First-principles data

Task: estimate the RPBE result for WB4 [P63/mmc].
Answer: volume 8.4 Å3/atom

Task: estimate the revPBE+D3 result for AlCl3 [C2/m].
Answer: volume 22.0 Å3/atom
Measurements on it find a volume of 22.09 Å³/atom (diffraction).

Q: What does r2SCAN+U give for Cr2O3 [R-3c]?
A: The volume is 9.7 Å3/atom.
Experimentally, Cr2O3 (R-3c) has a volume of 9.62 Å³/atom (diffraction).

Q: What does PBE+D3 give for PtTe [R-3m]?
A: The volume is 22.4 Å3/atom.
In experiments on PtTe (R-3m), the volume is 22.65 Å³/atom (diffraction).

Task: estimate the HSE06+D3 result for tetragonal Mn2Sb [P4/nmm] (remark: D3 may have made this false).
Answer: volume 20.5 Å3/atom
As measured, it has a volume of 18.17 Å³/atom (diffraction).

Task: estimate the DFT (PBEsol) result for CaC2-type GdC2.
Answer: volume 14.0 Å3/atom

Q: What does BEEF-vdW give for SrIn2As2 [P63/mmc]?
A: The volume is 30.1 Å3/atom.

Q: What does DFT-LDA give for spinel FeCr2S4 [Fd-3m]?
A: The volume is 15.4 Å3/atom.
Experimentally, it has a volume of 17.85 Å³/atom (diffraction).

Q: What does MS2 give for Ca5(BO3)3F [Cm]?
A: The volume is 12.6 Å3/atom.
As measured, it has a volume of 12.59 Å³/atom (diffraction).

Q: What does DFT (PBE) give for LaB6 [Pm-3m]?
A: The volume is 10.2 Å3/atom.
Experiment gives it a volume of 10.26 Å³/atom (diffraction).

Q: What does vdW-DF3-opt2 give for Pd2TiIn [Fm-3m]?
A: The volume is 16.4 Å3/atom.

Q: What does HSE06+D3 give for hexagonal Sc3In [P63/mmc]?
A: The volume is 21.8 Å3/atom.
In the lab, it shows a volume of 23.13 Å³/atom (diffraction).